## NaPb₄Se₅ in Immm, No. 71
r²SCAN+rVV10 results
mean atomic volume: 28 Å³ per atom

## PbSc2Se4 in Pnma
r²SCAN+rVV10 results
mean atomic volume: 24 Å³ per atom

## Sc₂TlP in R3̄m, No. 166
DFT-HSE06 results
mean atomic volume: 22 Å³ per atom

## Ag₁₆RhSn₇Te₈S₁₆ in P1, No. 1
r²SCAN+rVV10 results
mean atomic volume: 26 Å³ per atom

## InGaAl₂O₆ in C2/c, No. 15
r²SCAN+rVV10 results
mean atomic volume: 11 Å³ per atom

## Gd3MgO in Pm-3m
DFT-r2SCAN results
mean atomic volume: 23 Å³ per atom

## In₄SnSe₈ in R3m, No. 160
r²SCAN+rVV10 results
mean atomic volume: 27 Å³ per atom

## SrNi3B in Imma
r²SCAN+rVV10 results
mean atomic volume: 14 Å³ per atom

## Mg8Zr in I4/mmm
r²SCAN+rVV10 results
mean atomic volume: 22 Å³ per atom

## Bi₇Cu₁₆HfO₃₂ in C2, No. 5
r²SCAN+U results
mean atomic volume: 11 Å³ per atom

## YCu₂Sb₂ in Cmcm, No. 63
DFT-r2SCAN results
mean atomic volume: 21 Å³ per atom

## Ba₂CdTe₃ in Pnma, No. 62
r²SCAN+rVV10 results
mean atomic volume: 37 Å³ per atom
experiment: volume 37.20 Å³/atom (293 K, diffraction)

## YAlC in Cmcm
r²SCAN+D4 results
mean atomic volume: 18 Å³ per atom

## alpha-germanium nitride
DFT-HSE06 results
mean atomic volume: 12 Å³ per atom

## GaVF₆ in R3̄, No. 148
r²SCAN+rVV10 results
mean atomic volume: 12 Å³ per atom

## YSi3 in I4/mmm
revTPSS results
mean atomic volume: 17 Å³ per atom

## anti-bixbyite beryllium phosphide, ISPIN = 1
DFT-r2SCAN results
mean atomic volume: 13 Å³ per atom

## Co₂Ta₉S₆ in P6̄2m, No. 189
r²SCAN+rVV10 results
mean atomic volume: 18 Å³ per atom

## InGa3Te4 in P63mc
r²SCAN+rVV10 results
mean atomic volume: 32 Å³ per atom

## Fe₂Ir in Cmcm, No. 63
DFT-r2SCAN results
mean atomic volume: 13 Å³ per atom

## Pd₆Ag₅Ga in Immm, No. 71
DFT-r2SCAN results
mean atomic volume: 16 Å³ per atom

## lithium aluminum disulfide (LiAlS₂) in Pna2₁, No. 33
DFT-HSE06 results
mean atomic volume: 20 Å³ per atom

## CaV2O6 in C2/m
DFT-r2SCAN results
mean atomic volume: 12 Å³ per atom

## Lu2In in P63/mmc
DFT-r2SCAN results
mean atomic volume: 26 Å³ per atom

## monoclinic iron germanide
DFT-r2SCAN results
mean atomic volume: 14 Å³ per atom
experiment: FeGe (P213): volume 12.89 Å³/atom (diffraction)

## Ca2AlO3Cl in P4/nmm
PBE0 results
mean atomic volume: 14 Å³ per atom

## Mg₂Ag₅Ga₃ in C2/c, No. 15
DFT-r2SCAN results
mean atomic volume: 18 Å³ per atom

## CaY₁₅Si₁₆ in Cmm2, No. 35
DFT-r2SCAN results
mean atomic volume: 22 Å³ per atom

## Zn₂Ge₂SbP₃ in C2, No. 5
r²SCAN+rVV10 results
mean atomic volume: 22 Å³ per atom

## FeHfI₆ in P3̄1c, No. 163
r²SCAN+rVV10 results
mean atomic volume: 36 Å³ per atom

## Sc4P3Te in P63/mmc
DFT-r2SCAN results
mean atomic volume: 20 Å³ per atom

## Ta₄Nb₂C₅ in C2/m, No. 12
DFT (LDA) results
mean atomic volume: 12 Å³ per atom